According to DFT-PBEsol, a germanium substitutional on arsenic (site 1 of 5) in In6As5Sb (#156) (1-in-15 replacement) has a calculated gap between filled and empty levels of 0.000 eV.
At the DFT (LDA) level, TiCl4 (#13) shows a volume of 22.3 Å³ per atom. As measured, TiCl4 (P21/c) has a volume of 29.62 Å³/atom (150 K, diffraction).
According to DFT-PBE, a (11-20)-oriented La2YLuO6 surface (#156) (7.6 Å thick) has an ionization potential of 4.16 eV.
At the HSE06@PBE level, a (11-20)-oriented alpha-GeTe surface (4.2 Å thick) shows a calculated smallest direct gap of 1.229 eV.
At the DFT (LDA) level, Cu2ZnPbS4 (#82) (remark: doubtful: the average over energy may be far from the value at the Fermi level itself, and can even change the other way) shows a density of states within about 0.4 eV of the Fermi level of 0.340 states/eV per atom.
At the DFT-PBE level, Li4MgHg3 (Im-3m) shows a density of 7.347 g/cm³, a mean distance to the nearest neighbour of 2.884 Å, a lattice constant a of 6.661 Å, a mean distance from Hg to its 8 nearest neighbours of 2.884 Å and a mean distance from Mg to its 8 nearest neighbours of 2.884 Å.
According to PBE+D3(BJ), a (010)-oriented Ba2Sn surface (#62) (11.1 Å thick) (remark: doubtful: it includes the strain energy of another functional's geometry) has a surface energy of 0.60 J/m².
At the DFT (LDA) level, a (100)-oriented V3B4 surface (#71) (5.9 Å thick) shows a density of states within about 0.2 eV of the Fermi level of 0.536 states/eV per atom.
At the DFT-PBE level, KBa4Sb3O (#69) shows a lattice constant a of 12.63 Å, a lattice constant b of 12.64 Å and a lattice constant c of 16.73 Å.
According to rev-vdW-DF2, a sheet of NbSTe (#160) (4-layer) (remark: doubtful) has a work function of 5.10 eV.
According to DFT-r2SCAN, a neutral vacancy on the titanium sublattice (site 1 of 3) in TiSiC2 (#156) (36 atoms per supercell) has a calculated gap between filled and empty levels of 0.000 eV.
At the DFT-PBE level, a (001)-oriented η-AuSn4 surface (#68) (6.7 Å thick) shows a mean distance to the nearest neighbour of 2.740 Å, a distance between the film's outermost nuclei of 4.908 Å and a shortest distance between two atoms of 2.726 Å.
At the DFT-PBE level, Ba3MgZn2B3O9F3 (#146) shows a volume of 14.0 Å³ per atom.
At the rev-vdW-DF2 level, a (001)-oriented TaNb2CN2 surface (#71) (4.7 Å thick) (remark: doubtful) shows a density of states within about 0.2 eV of the Fermi level of 0.477 states/eV per atom.
At the LAK level, a sheet of ZrSeS2 (remark: doubtful) shows an ionization potential of 6.16 eV.
At the optB88-vdW level, a sheet of alpha-SnO (#129) (2-layer) shows an ionization potential of 4.75 eV. In experiments on SnO (P4/nmm), the ionisation energy is 4.65 eV (film, p-type, measured in air, photoelectron spectroscopy in air).
At the EAM (force field) level, a (11-20)-oriented AgCu surface (#156) (6.9 Å thick) shows a surface energy of 1.09 J/m².
At the WC level, the (11-20) surface of Zn2AsBr (R3m) (8.1 Å film) shows an ionization potential of 5.26 eV.
At the LDA (VWN) level, ZnSnTe2 (P4/mmm) (remark: doubtful: it includes the strain energy of another functional's geometry) shows an energy of mixing from SnTe and ZnTe in the Fm-3m structure of 65.91 meV/atom.
According to DFT-PBE, neutral tellurium on the molybdenum site in TiMoTe4 (#187) (relative to the pure elements, supercell of 24 atoms) (remark: doubtful: it includes the strain energy of another functional's geometry) has a formation energy of 3.20 eV.
At the DFT-PBEsol level, neutral lanthanum on the aluminum site (3-fold site) in La3Al3N2O6 (#8) (28 atoms per supercell) shows a mean outward shift of the defect site's first shell of neighbours of 0.176 Å and a largest shift of a host atom of 0.613 Å.
At the DFT-PBE level, Ba2CaHfZr2O9 (#38) shows a formation energy of -3.28 eV per atom.
At the DFT-PBE level, MgCd4S4Te (#119) (remark: without LO-TO splitting) shows a highest zone-center phonon frequency of 324 cm⁻¹.
According to DFT-PBEsol, a neutral La-on-Fe antisite in LaFe4P12 (Im-3) (34-atom cell) has a mean outward shift of the defect site's first shell of neighbours of 0.394 Å and a largest shift of a host atom of 0.967 Å.